When Pt2NiAl3 [R3m] (under biaxial strain of +0.5% in the (11-20) plane) is calculated with r2SCAN (remark: without LO-TO splitting), the highest phonon wavenumber at q = 0 (without LO–TO splitting) is 322 1/cm.
We ran N12 on AsTe3 [Pmmm] (cell parameters taken from SbTe3) (remark: without LO-TO splitting) and found that its highest phonon wavenumber at q = 0 (without LO–TO splitting) is 138 1/cm.
We ran PBEsol on MgTiCu2 [Fm-3m] (remark: without LO-TO splitting) and found that its highest phonon wavenumber at q = 0 (without LO–TO splitting) is 306 1/cm.
When RbLiZnSe2 [I-4m2] is calculated with PBEsol (remark: without LO-TO splitting), the highest phonon wavenumber at q = 0 (without LO–TO splitting) is 376 1/cm.
We ran PBEsol on chalcopyrite copper gallium diselenide (at p = 2 GPa) (remark: without LO-TO splitting) and found that its highest phonon wavenumber at q = 0 (without LO–TO splitting) is 254 1/cm. In experiments on CuGaSe2 (I-42d) at ambient pressure, the highest zone-centre phonon is 257 cm⁻¹ (polarised infrared reflectivity).
We ran HSE12s on ZrPdCuSn [F-43m] (remark: without LO-TO splitting) and found that its highest phonon wavenumber at q = 0 (without LO–TO splitting) is 176 1/cm.
When TiVNb2N2 [Imm2] is calculated with PET-OMAD-S (machine-learned potential) (remark: without LO-TO splitting), the highest phonon wavenumber at q = 0 (without LO–TO splitting) is 685 1/cm.
When Hf6PtAl2 [P-62m] (under biaxial strain of -3% in the (11-20) plane) is calculated with PBEsol (remark: without LO-TO splitting), the highest phonon wavenumber at q = 0 (without LO–TO splitting) is 337 1/cm.
We ran LDA on silicon tetrafluoride [I-43m] (at p = 6 GPa) (remark: without LO-TO splitting) and found that its highest phonon wavenumber at q = 0 (without LO–TO splitting) is 980 1/cm.
When LiNbRhIn [F-43m] is calculated with PET-MAD-S 1.6+D3(BJ) (machine-learned potential) (remark: without LO-TO splitting), the highest phonon wavenumber at q = 0 (without LO–TO splitting) is 379 1/cm.
When MgAl2SnO6 [P-3m1] is calculated with PET-OMat-S+D3(BJ) (machine-learned potential) (remark: without LO-TO splitting), the highest phonon wavenumber at q = 0 (without LO–TO splitting) is 939 1/cm.
When NaMgBN2 [I-4m2] is calculated with SevenNet-0 (machine-learned potential) (remark: without LO-TO splitting), the highest phonon wavenumber at q = 0 (without LO–TO splitting) is 1684 1/cm.
When ZrAuCu4 [F-43m] (under biaxial strain of +0.8% in the (111) plane) is calculated with EAM (force field) (remark: without LO-TO splitting), the highest phonon wavenumber at q = 0 (without LO–TO splitting) is 354 1/cm.
When Zr4W [I4/m] (cell parameters taken from Ta4W) is calculated with PBEsol (remark: without LO-TO splitting), the highest phonon wavenumber at q = 0 (without LO–TO splitting) is 234 1/cm.
We ran PET-OMat-S (machine-learned potential) on Sr2PtZn [R3m] (remark: without LO-TO splitting) and found that its highest phonon wavenumber at q = 0 (without LO–TO splitting) is 184 1/cm.
When KCuInGaTe4 [I-4] is calculated with PET-OMAD-S (machine-learned potential) (remark: without LO-TO splitting), the highest phonon wavenumber at q = 0 (without LO–TO splitting) is 208 1/cm.
When YNi2Si2 [I4/mmm] is calculated with PET-OMat-S (machine-learned potential) (remark: without LO-TO splitting), the highest phonon wavenumber at q = 0 (without LO–TO splitting) is 393 1/cm.
We ran r2SCAN on Ca3GaO [Pm-3m] (-0.8% biaxial strain in the (001) plane) (remark: without LO-TO splitting) and found that its highest phonon wavenumber at q = 0 (without LO–TO splitting) is 324 1/cm.
We ran r2SCAN on TaRu3Co2 [P-6m2] (remark: without LO-TO splitting) and found that its highest phonon wavenumber at q = 0 (without LO–TO splitting) is 263 1/cm.
When ScAlN2 [P4/nmm] is calculated with HSE06 (remark: without LO-TO splitting), the highest phonon wavenumber at q = 0 (without LO–TO splitting) is 815 1/cm.
When In3SbP2As2 [Amm2] (on the lattice of In3GaP2As2) is calculated with PBEsol (remark: without LO-TO splitting), the highest phonon wavenumber at q = 0 (without LO–TO splitting) is 339 1/cm.
We ran PET-OMat-S (machine-learned potential) on ZrV5Sn2 [P-4m2] (remark: without LO-TO splitting) and found that its highest phonon wavenumber at q = 0 (without LO–TO splitting) is 281 1/cm.
We ran r2SCAN on AsTe2 [C2/m] (remark: without LO-TO splitting) and found that its highest phonon wavenumber at q = 0 (without LO–TO splitting) is 204 1/cm.
When Sr2Ag2PAs [P-6m2] (at p = 2 GPa) is calculated with HSE06 (remark: without LO-TO splitting), the highest phonon wavenumber at q = 0 (without LO–TO splitting) is 233 1/cm.